Calculated properties

r²SCAN+D3(BJ) predicts that Cl at the O position in orthorhombic Hf2 O1 (Pnnm, No. 58) (1 in every 8 substituted) has a density of states within about 0.4 eV of the Fermi level of 0.319 states/eV per atom. Measurements on BaS2 (C2/c) find a band gap of 2.72 eV (nanostructure, diffuse reflectance). PBEsol gives the (010) surface of BaS2 (C2/c) (9.4 Å film) a calculated band gap of 1.76 eV. r2SCAN predicts that the neutral N vacancy (site 2 of 6) in orthorhombic Al1 In1 N6 Sc4 (Pmm2, No. 25) (calculated in a cell of 48 atoms) has a mean outward shift of the defect site's first shell of neighbours of 0.074 Å and a largest shift of a host atom of 0.079 Å. HSE06 predicts that the (10-10) surface of Hf6ZrTi2 (P6/mmm) (4.2 Å film) (remark: doubtful: it includes the strain energy of another functional's geometry) has a surface energy of 2.13 J/m2. r2SCAN gives the (110) surface of tetragonal Fe1 In1 Ti2 (P4/mmm, No. 123) (8.2 Å thick layer) a work function of 4.48 eV. DD-r²SCANH predicts that monoclinic Al1 Ga1 Mg1 Se2 Te2 (C2, No. 5) has a calculated band gap of 2.92 eV. rigid-ion Morse (force field) predicts that the (100) surface of Ruddlesden-Popper Ba2ZrO4 (I4/mmm) (10.4 Å film) has a surface energy of 1.20 J/m2. r2SCAN predicts that the (110) surface of tetragonal Hf1 N5 V1 Zr3 (I4mm, No. 107) (6.7 Å thick layer) (remark: not the ground state) has a work function of 2.30 eV.